First-principles data

SevenNet-l3i5 (machine-learned potential) gives Cd2HgMg2S4Se (space group Imm2) a cell volume per atom of 21 Å³ per atom.
r2SCAN+D3(BJ) gives SnSb3Te6 (space group Cm) a cell volume per atom of 32 Å³ per atom.
r2SCAN gives BaSr3Au8Al4Sn4 (space group I4mm) a cell volume per atom of 23 Å³ per atom.
PBEsol gives LaCoO₃ (space group Pnma, orthorhombic) a cell volume per atom of 11 Å³ per atom. Measurements on LaCoO3 (Pm-3m) find a volume of 11.15 Å³/atom (diffraction).